Simulation summary

With r2SCAN+D3(BJ), we obtain for a Cs-for-Ba substitution in cubic BaF₂ (1 out of 8) a substitution energy of 7.45 eV.

With WC, we obtain for C15 V₂Ta a density of states within about 0.4 eV of the Fermi level of 1.374 states/eV per atom.

Calculations on a (11-20)-oriented PdScSi surface [P-6m2, hexagonal] (4.2 Å thin film) with PET-MAD-S 1.6 (machine-learned potential) yield a surface energy of 1.78 J/m2.

Calculations on Mn substituting for Fe in a sheet of FeNiTe (1 in 8) with DFT-LDA yield a density of states within about 0.4 eV of the Fermi level of 0.801 states/eV per atom, a spin polarisation near the Fermi level of -22.01 % and a largest spin moment on one atom of 3.429 μB.

With HSE06 hybrid DFT, we obtain for MgCaSrPAs [Cmc2₁, orthorhombic] a calculated widest gap near the Fermi level of 1.870 eV and a calculated gap between filled and empty levels of 1.870 eV.

Calculations on a (100)-cut slab of Ir₂SrSi₂ (~8 Å thick, indexed on the ordered crystal's axes, outermost Ir replaced by Ru) with TASK yield a density of states within about 0.2 eV of the Fermi level of 0.431 states/eV per atom.

With DFT (PBEsol), we obtain for a Cd-for-Pb substitution in PbO₂ [Pnma, orthorhombic] (x_Cd = 25%) a density of states within about 0.4 eV of the Fermi level of 0.811 states/eV per atom.

With r2SCAN meta-GGA, we obtain for a W-for-Ti substitution in GaNiCoTi [F-43m, cubic] (1 out of 8) a substitution energy of 2.10 eV.

Calculations on PdTiSi [P-62m, hexagonal] with PET-MAD-S 1.6 (machine-learned potential) yield an elastic constant C44 of 97.87 GPa, a Poisson's ratio (Hill average) of 0.289, a longitudinal speed of sound in a polycrystal of 6.398 km/s, a transverse speed of sound in a polycrystal of 3.483 km/s and an elastic Debye temperature of 471.9 K.

With rev-vdW-DF2, we obtain for ordered ZrPtSn₀.₂₅Ge₀.₂₅Si₀.₅ [Pm, monoclinic] a hole mass (harmonic mean over directions) of 0.489 m_e.

Calculations on a Te-for-Sb substitution in Ag₂GeSbS₄ [Pmn2₁, orthorhombic] (1 out of 4) with BEEF-vdW yield a density of states within about 0.4 eV of the Fermi level of 0.134 states/eV per atom.

Calculations on a (0001)-oriented AuCo₂Sc₄ surface [R-3m, rhombohedral] (7.1 Å thin film) with DFT (PBEsol) yield a surface energy of 1.27 J/m2.

With OFR2, we obtain for a neutral Se interstitial in PtPd3Se8 [C2/m] (36-atom cell, from the pure elements) (remark: doubtful: it includes the strain energy of another functional's geometry) a formation energy of 1.79 eV.

With r2SCAN meta-GGA, we obtain for a (10-10)-oriented MoScO₂ surface [R-3m, rhombohedral] (8.7 Å thin film) a mean distance to the nearest neighbour of 1.990 Å, a distance between the film's outermost nuclei of 8.191 Å and a shortest distance between two atoms of 1.854 Å.

Calculations on In₂Co [I4/mcm, tetragonal] with MACE-MPA-0 (machine-learned potential) yield a volume of 18.9 Å³/atom. Experiment gives In2Co (Fddd) a volume of 18.46 Å³/atom (diffraction).

With r2SCAN meta-GGA, we obtain for Te substituting for Ag in orthorhombic AgCNS [Pnnm] (1 in 8) a net spin moment of the cell of 1 μB and a largest spin moment on one atom of 0.168 μB.

Calculations on a (110)-oriented Sn₄CuNiCa₂ surface [Amm2, orthorhombic] (7.8 Å thin film) with r2SCAN meta-GGA yield a mean distance to the nearest neighbour of 2.669 Å, a distance between the film's outermost nuclei of 6.272 Å and a shortest distance between two atoms of 2.429 Å.

Calculations on In₈Au₃Ag [P422, tetragonal] with DFT (PBEsol) yield a volume of 21.7 Å³/atom.

With HSE06 hybrid DFT, we obtain for the neutral As vacancy in BiK₃As₆Se₁₂ [P-3, trigonal] (periodic cell with 44 atoms) a calculated widest gap near the Fermi level of 1.002 eV, a calculated gap between filled and empty levels of 1.002 eV, a net spin moment of the cell of 1 μB and a largest spin moment on one atom of 0.287 μB.

Calculations on PbSnGe₆Se₆Te₂ [Pm, monoclinic] with B1WC (remark: doubtful: it includes the strain energy of another functional's geometry) yield an energy of mixing from SnGe3Se3Te and PbGe3Se3Te in the R3m structure of -1.072 meV/atom.

Calculations on a neutral Se-on-S antisite defect (site 1 of 3) in ordered PtS₀.₇₅SeTe₀.₂₅ [Cm, monoclinic] (periodic cell with 24 atoms) with HSE06 hybrid DFT yield a calculated widest gap near the Fermi level of 0.204 eV and a calculated gap between filled and empty levels of 0.204 eV.

With DFT (PBEsol), we obtain for BiPdYb [F-43m, cubic] a density of states within about 0.2 eV of the Fermi level of 6.036 states/eV per atom and a mean Fermi velocity of 0.522 10⁵ m/s.

With MACE-MPA-0 (machine-learned potential), we obtain for Sc4Cu3Ag3 [Amm2] a transverse speed of sound in a polycrystal of 2.367 km/s and an elastic Debye temperature of 301.0 K.

Calculations on Sb₂SeTe₂ [C2/m, monoclinic] with rev-vdW-DF2 yield a lattice constant a of 20.12 Å, a lattice constant b of 4.230 Å, a lattice constant c of 7.323 Å, a density of 6.194 g/cm³, a mean distance to the nearest neighbour of 2.934 Å and a β of the conventional cell of 96.29 °.